Computed values

PET-OMat-S (machine-learned potential) predicts that Zr₈C₃N₅ (space group C2/m) (C2/m order with 46% unlike pairs) has an E_f of -1.52 eV atom⁻¹.

LAK gives SnPdAg₂ (space group Pm) a density of electronic states g(E) within roughly 0.2 eV on either side of the Fermi level of 0.344 states/eV per atom.

LDA predicts that Ga6P4SbAs (space group Pm) (remark: doubtful: it includes the strain energy of another functional's geometry) has an E_f of -0.31 eV atom⁻¹.

PBE predicts that InGaAlSb3 (space group P3m1) has an E_f of -0.14 eV atom⁻¹.

PBE gives SiGe (space group P63/mmc) (remark: doubtful: it includes the strain energy of another functional's geometry) an E − E(Cm) of 357.8 meV atom⁻¹.

r2SCAN+rVV10 gives Ti₂AgNaRb₂O₆ (space group C2) a conduction-band effective mass of 1.02 m₀.

r2SCAN predicts that MgAl2 (space group P-3m1) has a lowest zone-center optical phonon frequency (negative if imaginary) of 135.0 cm⁻¹.

PBE+D3(BJ) gives ZrHf₂Se₆ (space group P3̄m1) (-0.8% biaxial strain in the (0001) plane) (remark: without LO-TO splitting) a highest Γ-point phonon frequency of 266 cm⁻¹.

LDA gives tellurium (Te) (space group C2/m) (remark: doubtful: it includes the strain energy of another functional's geometry) an E − E(Pm3̄m) of 2.62 meV atom⁻¹.

PBE predicts that ordered Sc₀.₂₅In₀.₇₅N (space group Pm3̄m) has a B0 of 167 GPa.

B3LYP predicts that B₂NP (space group R3m) (+1% biaxial strain in the (0001) plane) has a calculated VBM–CBM gap of 2.07 eV.

MACE-MPA-0 (machine-learned potential) predicts that cesium strontium bromide (CsSrBr₃) (space group Cm) (remark: doubtful) has a volume per atom of 43.3 Å3/atom.

Experiment gives GaSe0.5S0.5 (alloy, layered hexagonal, P63/mmc) a highest zone-centre phonon of 340 cm⁻¹ (Raman spectroscopy). LDA predicts that ordered GaSe₀.₅S₀.₅ (space group R3m) (remark: without LO-TO splitting) has a highest Γ-point phonon frequency of 340 cm⁻¹.

SevenNet-0 (machine-learned potential) predicts that FeRuBi₂O₆ (space group R3) (-1% biaxial strain in the (11-20) plane) has a strain energy per atom of 0.746 meV atom⁻¹ and an average in-plane stress (σxx + σyy)/2 (tensile > 0) of -0.919 GPa.

PET-OMAD-S+D3(BJ) (machine-learned potential) predicts that ordered HgS₀.₅Se₀.₅ (space group P3m1) has a G_VRH of 11.40 GPa, a Hill Young's modulus EH of 32.11 GPa, a C11 of 73.68 GPa, a C12 of 54.16 GPa, a C13 of 45.45 GPa and a C33 of 89.97 GPa.

LDA gives NbCrS₄ (space group P6̄m2) (remark: doubtful) a density of electronic states g(E) within roughly 0.2 eV on either side of the Fermi level of 0.492 states/eV per atom.

PBE predicts that Ti₂TaHfSi₄ (space group Pm) has a density of electronic states g(E) within roughly 0.2 eV on either side of the Fermi level of 0.450 states/eV per atom.

PBEsol gives Ba₃Si₆N₄O₉ (space group P3) (+3% biaxial strain in the (0001) plane, other dimensions held) an average nearest-neighbor distance of 1.811 Å, a shortest Ba nearest-neighbour distance of 2.694 Å and a first-shell Ba bond distance (max.) of 3.217 Å.

PBEsol predicts that a 2D sheet of ordered HfSe₀.₇₅S₁.₂₅ (-1.2% biaxial strain in its plane) has an ionisation energy of 5.73 eV.

r2SCAN+rVV10 gives PdPt₃Ge₂Si₂ (space group Pm) (+1% biaxial strain in the (001) plane) a density of electronic states g(E) within roughly 0.2 eV on either side of the Fermi level of 0.227 states/eV per atom.

PBE gives SnGeTe2 (space group P4/mmm) (+3% biaxial strain in the (001) plane) a strain energy per atom of 18.85 meV atom⁻¹ and an average in-plane stress (σxx + σyy)/2 (tensile > 0) of 3.194 GPa.

LDA gives NaLaBiI (space group P4/mmm) a volume per atom of 33.3 Å3/atom.

WC predicts that VTaTi₂Si₄ (space group Pmmm) (+0.75% uniaxial strain along [010]) has a density of electronic states g(E) within roughly 0.2 eV on either side of the Fermi level of 0.538 states/eV per atom.

MACE-MPA-0 (machine-learned potential) predicts that Al₃Sc₂BN₆ (space group P3m1) has a volume per atom of 11.2 Å3/atom.